[PET-OMAD-S (machine-learned potential)] NiAs-type zirconium monotelluride (P63/mmc): volume = 23.3 Å³ per atom [expt.: volume = 22.75 Å³/atom (diffraction)]
[r2SCAN+rVV10] CdI2-type FeBr2 (P-3m1): density of states within about 0.2 eV of the Fermi level = 0.812 states/eV per atom, mean Fermi velocity = 1.586 10⁵ m/s, spin polarisation near the Fermi level = -100 %, largest spin moment on one atom = 3.577 μB [expt.: ordered moment = 4.2 μB (for Fe, 4.2 K)]
[r²SCAN] CSnZr2 MAX phase, neutral C vacancy (VC), 32-atom cell: density of states within about 0.4 eV of the Fermi level = 0.429 states/eV per atom
[PBE0@PBE] HfSnO4 (P21/m), (010) surface, 6.9 Å film: calculated band gap = 5.27 eV
[HSE06@PBE] O16Sr2Zr7 (R-3): calculated widest gap near the Fermi level = 6.006 eV, calculated gap between filled and empty levels = 6.006 eV
[PET-MAD-S 1.6 (machine-learned potential)] Br2Cs3I2Rb (R-3m): elastic constant C44 = 9.06 GPa
[PBEsol] (11-20)-oriented AlAs2In4P3 surface (R3m), 4.2 Å film: surface energy = 0.52 J/m²
[PBEsol] InO3Sc (R32), neutral Sc vacancy (VSc), 40-atom cell, from the pure elements: defect formation energy = 13.76 eV